## Ca$_2$Pb$_3$Sn$_3$ (P$\bar{4}$m2, No. 115), +1.5% (001) biaxial strain
PET-OMAD-S (machine-learned potential) results
cell volume per atom: 27.6 Å³ per atom

## Hf$_2$ZrTi$_3$H$_6$ (Pm, No. 6), uniaxial strain ε = -1.2% along [001]
SevenNet-0 (machine-learned potential) results
cell volume per atom: 11.4 Å³ per atom

## Sc$_3$GaN$_4$ (P$\bar{6}$m2, No. 187)
PET-MAD-S 1.6 (machine-learned potential) results
cell volume per atom: 12.8 Å³ per atom

## Ga$_4$SeS$_3$ (P3m1, No. 156)
PET-MAD-S 1.6+D3(BJ) (machine-learned potential) results
cell volume per atom: 22.1 Å³ per atom

## Au$_4$PbGeP$_4$ (Amm2, No. 38), +1.5% (010) biaxial strain
PET-OMat-S (machine-learned potential) results
cell volume per atom: 21.4 Å³ per atom

## face-centered cubic silver, uniaxial strain ε = -3% along [110]
DFT-PBEsol results
cell volume per atom: 16.5 Å³ per atom
measured: unstrained Ag (Fm-3m): volume 16.87 Å³/atom (diffraction)

## RuCoNi$_2$Si$_8$ (P2/m, No. 10), at 7.5 GPa
PET-OMat-S (machine-learned potential) results
cell volume per atom: 13.1 Å³ per atom

## Ba$_4$MnO$_5$ (I4/m, No. 87)
PBE+U results
cell volume per atom: 19.5 Å³ per atom

## AlSiGeNbO$_8$ (I$\bar{4}$m2, No. 119)
DFT (LDA) results
cell volume per atom: 9.9 Å³ per atom

## TiCo$_2$Al (P4/mmm, No. 123), uniaxial strain ε = -1.6% along [001]
DFT-PBEsol results
cell volume per atom: 12.0 Å³ per atom

## bcc indium
DFT-PBEsol results
cell volume per atom: 25.4 Å³ per atom
measured: In (I4/mmm): volume 26.14 Å³/atom (diffraction)

## In$_6$PAs$_5$ (P3m1, No. 156), -2.4% (0001) biaxial strain
DFT-PBEsol results
cell volume per atom: 26.8 Å³ per atom